First-principles data

At the LDA level, Bi2S2Se (Pnnm) (remark: doubtful) shows a hole mass (harmonic mean over directions) of 0.214 m_e.
According to PBEsol, MgZn2Hg2Te5 (Imm2) has a hole mass (harmonic mean over directions) of 0.109 m_e.
According to PBEsol, LiAuH$_2$S$_2$ (Pm) has a hole mass (harmonic mean over directions) of 0.324 m_e.
According to r2SCAN, orthorhombic AgCNS (-1% uniaxial deformation along [001]) has a hole mass (harmonic mean over directions) of 0.905 m_e, an energy relative to the unstrained cell of 0.105 meV/atom and a uniaxial stress, positive in tension of -0.103 GPa.
At the r2SCAN level, SnHg$_3$S$_4$ (P$\bar{4}$3m) shows a hole mass (harmonic mean over directions) of 0.918 m_e, an elastic constant C11 of 59.47 GPa, an elastic constant C12 of 48.34 GPa and an elastic constant C44 of -6.49 GPa.
At the PBEsol level, Ba$_3$Ti$_2$O$_7$ (Imm2) (-3% biaxial strain in (010), no Poisson relaxation) (remark: doubtful) shows a hole mass (harmonic mean over directions) of 0.719 m_e.
At the MS1 level, Sc5GaN6 (C2/m) shows a hole mass (harmonic mean over directions) of 0.419 m_e.
At the rev-vdW-DF2 level, P$_2$Te$_2$S (R$\bar{3}$m) shows a hole mass (harmonic mean over directions) of 0.227 m_e.
At the MVS level, tungstenite (tungsten disulphide) (P6$_3$/mmc) shows a hole mass (harmonic mean over directions) of 0.678 m_e. When WS2 (single layer, P63/mmc) is measured, the hole mass is 0.39 m_e (monolayer, film, 300 K, parabolic fit of ARPES bands).
According to r²SCAN+rVV10, SnBrI (Pnma) ((001) biaxial strain, ε = +0.5%) has a hole mass (harmonic mean over directions) of 0.586 m_e, an energy relative to the unstrained cell of 0.145 meV/atom and a mean in-plane stress, positive in tension of 0.135 GPa.
According to N12, C2H8AtN (C2/m) (remark: doubtful) has a hole mass (harmonic mean over directions) of 1.726 m_e.
According to r2SCAN, C$_6$H$_{18}$Cr$_2$N$_{12}$ (R$\bar{3}$) (at a pressure of 2 GPa) (remark: doubtful) has a hole mass (harmonic mean over directions) of 7.052 m_e.